First-principles data

Formula & Symmetry & Case & Method & Remark & Result & measured \\
\hline
Ga$_2$Cu$_2$ZrLu & No. 187 & - & r2SCAN+D3(BJ)+SOC & - & density of states within about 0.2 eV of the Fermi level 0.680 states/eV per atom & - \\
CsLiPbF6 & P312 & - & DFT (PBEsol) & - & mean electron effective mass 1.14 m_e & - \\
Hg$_{5}$ZnS$_{2}$Te$_{4}$ & P3m1 & - & DFT (PBEsol) & - & shear modulus (Hill average) 14.75 GPa; Young's modulus (Hill average) 40.04 GPa; elastic constant C11 69.73 GPa; elastic constant C12 35.05 GPa; elastic constant C13 32.60 GPa; elastic constant C33 81.82 GPa & - \\
Sc$_{2}$Te$_{2}$Se & Cc & - & AM05 & - & volume 27.7 Å³/atom & - \\
Hf3Zn2Sn & P4/mmm & - & DFT (PBEsol) & without LO-TO splitting & highest zone-center phonon frequency 189 cm-1 & - \\
VNi & P4/mmm & - & DFT-LDA & - & density of states within about 0.2 eV of the Fermi level 0.861 states/eV per atom; mean Fermi velocity 3.864 10⁵ m/s; shear modulus (Hill average) 97.20 GPa; Young's modulus (Hill average) 257.8 GPa; elastic constant C11 436.6 GPa; elastic constant C12 117.5 GPa & - \\
omega-Ti & - & - & r2SCAN meta-GGA & - & lattice constant a 4.568 Å; lattice constant c 2.825 Å; density 4.671 g/cm³; mean distance to the nearest neighbour 2.700 Å & a = 4.627, c = 2.83 Å (polycrystal, X-ray diffraction); Ti (P63/mmc): density = 4540 kg/m³ (at STP) \\
Na$_{2}$Ag$_{2}$TiS$_{4}$ & C222 & - & r2SCAN+rVV10 & doubtful: it includes the strain energy of another functional's geometry & formation energy -1.00 eV/atom & - \\
cinnabar (HgS) & P3$_{2}$21 & - & SCAN+rVV10 & - & volume 24.4 Å³/atom & volume = 23.55 Å³/atom (diffraction) \\
MgCd$_{2}$Hg$_{2}$Se$_{5}$ & R3m & - & r2SCAN+SOC & - & volume 28.5 Å³/atom & - \\
BaPtSnGe$_{2}$ & I4mm & - & r2SCAN meta-GGA & - & density of states within about 0.2 eV of the Fermi level 0.362 states/eV per atom; Drude plasma energy (mean over directions) 4.967 eV; Drude plasma energy (in the basal plane) 5.355 eV; Drude plasma energy (along c) 4.083 eV; resistivity times mean free path, ρλ (mean over directions) 17.02 10⁻¹⁶ Ω m²; resistivity times mean free path, ρλ (in the basal plane) 15.13 10⁻¹⁶ Ω m² & - \\
YAuSe$_{2}$ & R$\bar{3}$m & - & DFT-LDA & - & hole mass (harmonic mean over directions) 0.368 m_e; elastic constant C11 60.83 GPa; elastic constant C12 35.22 GPa; elastic constant C13 59.05 GPa; elastic constant C33 201.4 GPa & - \\
KNaTl2I4 & P2/m & +1.5% uniaxial strain along [100] & HSE06 hybrid DFT & - & theoretical band gap 3.55 eV & - \\
PbO$_{2}$ & C2/m & - & DFT (PBEsol) & - & formation energy -0.85 eV/atom & PbO2 (P42/mnm): formation enthalpy = -274.6 kJ/mol (298 K) \\
Sn3S2Se4 & P-3m1 & - & r2SCAN+D3(BJ) & - & volume 25.2 Å³/atom & - \\
Y$_{2}$ZnIn & P4/mmm & - & DFT (PBEsol) & - & volume 23.6 Å³/atom & - \\
Mn$_{4}$RhAu$_{3}$ & I4/mmm & - & AM05 & not the ground state; doubtful: it includes the strain energy of another functional's geometry & formation energy 0.08 eV/atom & - \\
TaW$_{2}$Mo$_{2}$C$_{5}$ & P3m1 & - & SCAN & - & volume 10.5 Å³/atom & - \\
CSi$_{13}$ & R3m & - & DFT (PBEsol) & - & elastic Debye temperature 618.1 K & - \\
Ga$_{2}$B$_{4}$As$_{3}$Sb$_{3}$ & P3m1 & - & HSE06 hybrid DFT & - & formation energy 0.07 eV/atom & - \\
Cs2ZnO2 & I4/mmm & - & r2SCAN meta-GGA & - & density 4.470 g/cm³; mean distance to the nearest neighbour 2.230 Å; lattice constant a 4.414 Å; lattice constant c 13.85 Å; mean distance from the Cs site to its 5 nearest neighbours 3.115 Å & - \\
CsRbHCl & R3m & - & DFT (PBEsol) & doubtful & hole mass (harmonic mean over directions) 5.083 m_e & - \\
Pb4SSe2Te & R3m & - & GFN1-xTB (tight binding) & - & volume 26.3 Å³/atom & - \\
Ag$_{2}$TiInO$_{4}$ & C2/m & - & N12 & not the ground state & net magnetic moment 0.00 μB/atom & - \\
CaAgTeI & R$\bar{3}$m & - & vdW-DF3-opt1 & - & theoretical band gap 1.90 eV & - \\
Mg$_{6}$TiO$_{8}$ & Fm$\bar{3}$m & uniaxially strained by +1.5% along [001] & r2SCAN meta-GGA & - & energy relative to the unstrained cell 1.422 meV/atom; uniaxial stress, positive in tension 2.986 GPa & - \\
ordered Si$_{0.5}$Ge$_{0.25}$Sn$_{0.25}$ & P3m1 & (10$\bar{1}$0) biaxial strain, ε = -3% & GFN1-xTB (tight binding) & - & volume 23.7 Å³/atom & - \\
VCrB$_{2}$ & Amm2 & - & DFT (PBEsol) & - & volume 8.5 Å³/atom & - \\
cubic RbZnF$_{3}$ & - & - & AFQMC & - & bulk modulus 86 GPa & - \\
Sc$_{6}$Pd$_{3}$LiAg$_{2}$ & Immm & - & r2SCAN meta-GGA & - & formation energy -0.55 eV/atom & - \\
NbN$_{2}$F$_{4}$ & P$\bar{1}$ & - & r2SCAN+D3(BJ) & - & bulk modulus 17 GPa & - \\
cubic perovskite KZnF$_{3}$ & - & - & DFT (PBEsol) & - & lattice constant a 4.049 Å; density 4.040 g/cm³; mean distance to the nearest neighbour 2.192 Å; mean distance from Zn to its 6 nearest neighbours 2.024 Å & a = 4.06 Å (perovskite, cubic or pseudocubic cell), density = 4.02 g/cm³ (perovskite) \\